Formula & Symmetry & Functional & Net moment [μB/atom] & measured \\
\hline
K2PtCl6-type Rb$_{2}$GeCl$_{6}$ & - & DFT (PBE) & 0.00 & - \\
filled skutterudite YFe$_{4}$P$_{12}$ & - & DFT (r2SCAN) & 0.00 & - \\
cuprostibite (dicopper antimonide) & - & DFT (r2SCAN) & 0.00 & - \\
AlB12C2 & Cm & DFT (r2SCAN) & 0.00 & - \\
KBePO4 & Pna21 & r2SCAN0 & 0.00 & - \\
Ni3Sn-type UPt$_{3}$ & - & DFT (PBE) & 0.39 & - \\
orthorhombic NiMn$_{3}$S$_{4}$ & Fmm2 & r2SCAN+rVV10 & 0.38 & - \\
orthorhombic RaMnO$_{2}$ & Cmcm & r2SCAN+rVV10 & 0.00 & - \\
trigonal Ca$_{2}$Fe(CN)$_{6}$ & P$\bar{3}$1m & DFT (r2SCAN) & 0.00 & - \\
Y2Se3 & C2/m & hybrid DFT (HSE06) & 0.00 & - \\
orthorhombic Ba$_{2}$TiS$_{4}$ & Pnma & r2SCAN+rVV10 & 0.00 & - \\
orthorhombic Li$_{2}$NiBN & Cmcm & DFT (PBE) & 0.00 & - \\
L12 FePd$_{3}$ & - & DFT (PBE) & 1.08 & saturation moment per atom = 1.1 μB (magnetic induction) \\
GaAsO3 & R-3 & DFT (r2SCAN) & 0.00 & - \\
rhombohedral Bi$_{2}$Sn$_{2}$Sb$_{2}$Te$_{2}$Se$_{3}$ & R$\bar{3}$m & DFT (PBE) & 0.00 & - \\
tetragonal manganese(II) oxide & I$\bar{4}$m2 & PBE+U & 0.00 & - \\